DFT results

Task: estimate the r2SCAN result for lanthanum(III) oxide [Pnma] (+0.5% equibiaxial strain in (100)).
Answer: cell volume per atom 15.9 Å3/atom
Experimentally, unstrained La2O3 (Ia-3) has a volume of 18.62 Å³/atom (diffraction).

Q: What does WC give for cadmium(II) selenide [P63/mmc]?
A: The cell volume per atom is 22.7 Å3/atom.
Experimentally, CdSe (P63mc) has a volume of 28.05 Å³/atom (diffraction).

Task: estimate the r2SCAN result for Mn2Ga5 [P4/mbm] (+1.2% biaxial strain in the (110) plane) (remark: doubtful).
Answer: cell volume per atom 15.2 Å3/atom
Experimentally, unstrained Mn2Ga5 (P4/mbm) has a volume of 15.19 Å³/atom (293 K, diffraction).

Q: What does SevenNet-0 (machine-learned potential) give for potassium thallium arsenide (K2TlAs) [Amm2]?
A: The cell volume per atom is 37.6 Å3/atom.

Task: estimate the LDA result for intermetallic Nb5Pb [Cmmm].
Answer: cell volume per atom 18.2 Å3/atom

Q: What does PET-MAD-S 1.6 (machine-learned potential) give for intermetallic AgInSn [C2/m]?
A: The cell volume per atom is 24.7 Å3/atom.

Task: estimate the PBEsol result for zirconium(IV) selenide [Pca21].
Answer: cell volume per atom 22.5 Å3/atom

Task: estimate the r2SCAN result for MgSc5Ni3Ag3 [Imm2].
Answer: cell volume per atom 17.6 Å3/atom

Q: What does PBEsol give for zircon-type scandium orthovanadate (+2% equibiaxial strain in (001))?
A: The cell volume per atom is 11.9 Å3/atom.
Experimentally, unstrained ScVO4 (I41/amd) has a volume of 11.79 Å³/atom (296 K, diffraction).

Task: estimate the PBEsol result for gallium gadolinium oxide (GaGdO3) [Cmcm].
Answer: cell volume per atom 11.0 Å3/atom

Task: estimate the rVV10 result for C5H3Cl2HgI2P [C2/c].
Answer: cell volume per atom 20.7 Å3/atom

Q: What does HSE06 give for intermetallic TaNi2Mo8 [C2/m]?
A: The cell volume per atom is 14.8 Å3/atom.

Q: What does PET-OMat-S (machine-learned potential) give for PdCo3Au3In5 [P3m1]?
A: The cell volume per atom is 19.7 Å3/atom.

Q: What does r2SCAN give for VWO4 [Pmc21]?
A: The cell volume per atom is 11.6 Å3/atom.

Task: estimate the HSE06 result for SrCaCo4C4 [I422].
Answer: cell volume per atom 15.1 Å3/atom

Q: What does r2SCAN give for intermetallic Ni3AuCu2Sn2 [Amm2]?
A: The cell volume per atom is 14.1 Å3/atom.

Task: estimate the PBEsol result for intermetallic Ta2W2Cu [I4/mmm].
Answer: cell volume per atom 15.7 Å3/atom

Q: What does HSE06+D3 give for CO2-III [Cmce] (at 8 GPa)?
A: The cell volume per atom is 10.7 Å3/atom.
When CO2 (Pa-3) at ambient pressure is measured, the volume is 14.82 Å³/atom (150 K, diffraction).

Task: estimate the PBEsol result for Ag2In4BiSbSe4 [C222].
Answer: cell volume per atom 30.2 Å3/atom

Q: What does r2SCAN give for niobium palladium cobalt silicide (NbPd2CoSi4) [Pm]?
A: The cell volume per atom is 14.0 Å3/atom.

Task: estimate the PBEsol result for gadolinium tin carbide (Gd3SnC) [Pm-3m].
Answer: cell volume per atom 23.2 Å3/atom

Q: What does PBEsol give for intermetallic Ir3Cd7 [Im-3m]?
A: The cell volume per atom is 20.2 Å3/atom.

Task: estimate the PET-OMAD-S (machine-learned potential) result for ordered Si2.5Ge1.5C [R3m].
Answer: cell volume per atom 16.3 Å3/atom

Q: What does rVV10 give for C4O6 [P21/c]?
A: The cell volume per atom is 11.1 Å3/atom.